First-principles data

According to RPBE, rock-salt GeSe (No. 225) (remark: doubtful: the gap is so narrow that the bands may be crossed or inverted) has a theoretical minimum vertical band gap of 0.059 eV. Experimentally, GeSe (Pnma) has a smallest direct gap of 1.15 eV (single crystal, room-temperature absorption).
According to r²SCAN, InGa3Al2N6 (No. 6) has a shortest Al nearest-neighbour distance of 1.884 Å and a longest Al–neighbour distance in the first coordination sphere of 1.935 Å.
At the GGA-PBEsol level, CsCNSe (No. 62) (remark: doubtful) shows a directional harmonic mean hole mass ⟨1/mh*⟩⁻¹ of 2.381 mₑ.
At the PET-OMat-S (machine-learned potential) level, AuAgIn2Sn6 (No. 5) shows an atomic volume of 26 Å³ per atom.
At the GGA-PBEsol level, corundum-type Ti2O3 (R-3c) (remark: doubtful: it includes the strain energy of another functional's geometry) shows an energy relative to the Pnma phase of 17.45 meV atom⁻¹.
According to mBJ, Sn2CSiO8 (C2) (remark: doubtful) has a directional harmonic mean hole mass ⟨1/mh*⟩⁻¹ of 8.617 mₑ.
At the rev-vdW-DF2 level, PbSiPSb (No. 160) shows a frequency of the lowest Γ-point optical mode (negative values denote imaginary frequencies) of 42.09 cm-1.
According to MACE-MPA-0 (machine-learned potential), Ba2MnCoO6 (P4/mmm) has a Hill shear modulus of 58.41 GPa, a Hill Young's modulus EH of 141.6 GPa, a c11 of 159.3 GPa, a c12 of 41.65 GPa, a c13 of 58.72 GPa and a c33 of 107.4 GPa.
According to optB88-vdW, InAl5As6 (Pmm2) (remark: doubtful: it includes the strain energy of another functional's geometry) has an E_form of -0.5 eV atom⁻¹.
At the MACE-MPA-0 (machine-learned potential) level, TiTaGe2 (Pmm2) (+2% biaxial strain in the (100) plane) shows a ΔE vs. the undeformed cell of 6.897 meV atom⁻¹ and an avg. in-plane stress (+ = tension) of 3.560 GPa.
According to PBE+U, BaSr2Co2O6 (I4/mmm) has an atomic volume of 15 Å³ per atom.
According to GGA-PBE, HfTiC2 (No. 123) has a mean Fermi velocity ⟨vF⟩ of 5.292 10⁵ m/s.
At the MACE-MPA-0 (machine-learned potential) level, AlB3N2Sb2 (No. 160) (remark: doubtful: it relaxed to a cell whose proportions differ from the given one's by over 8%) shows an atomic volume of 13 Å³ per atom.
According to r²SCAN, InAlN2 (No. 8) (remark: doubtful: it includes the strain energy of another functional's geometry) has an E_form of -0.8 eV atom⁻¹.
At the GLLB-SC level, YSc2InN4 (No. 119) (uniaxial strain ε = -2% along [110]) shows a theoretical VBM–CBM gap of 2.1 eV.
According to GGA-PBE, In3Ga (No. 65) (-1.5% biaxial strain parallel to (100)) has a density of states within about 0.2 eV of the Fermi energy of 0.398 states/eV per atom.
According to HSE, PbSrTi2O6 (No. 123) has a theoretical VBM–CBM gap of 2.7 eV. In experiments on Pb0.5Sr0.5TiO3 (alloy), the optical gap is 3.55 eV (film).
At the LDA level, ZnO (F-43m) (remark: without LO-TO splitting) shows a maximum zone-center phonon frequency (no LO-TO splitting) of 402 cm-1. Experiment gives ZnO (P63mc) a highest zone-centre phonon of 552 cm⁻¹ (the silent B1 mode, at 10 K, by inelastic neutron scattering, on a single crystal).
At the GGA-PBE level, In2PAs (No. 115) (remark: without LO-TO splitting) shows a maximum zone-center phonon frequency (no LO-TO splitting) of 284 cm-1.
At the GGA-PBE level, Ge2Sb2Te5 (Cm) shows an average distance from the Sb site to its 6 nearest neighbors of 3.092 Å.
At the PBE+D3(BJ) level, γ-GaSe (R3m) (+0.75% biaxial strain in the (0001) plane) shows a frequency of the lowest Γ-point optical mode (negative values denote imaginary frequencies) of 55.13 cm-1.
According to GGA-PBE, AuIn (No. 156) (-3% biaxial strain parallel to (0001)) has an atomic volume of 22 Å³ per atom.
At the GGA-PBE level, TeP2 (No. 194) shows a density of 3.986 g/cm³, an average nearest-neighbor distance ⟨dNN⟩ of 2.342 Å, a unit cell dimension a of 4.189 Å, a c lattice constant of 10.39 Å and an average distance from the Te site to its 6 nearest neighbors of 2.879 Å.
At the PET-OMat-S (machine-learned potential) level, CoNbAl6 (C2/m) shows a B0 of 122 GPa.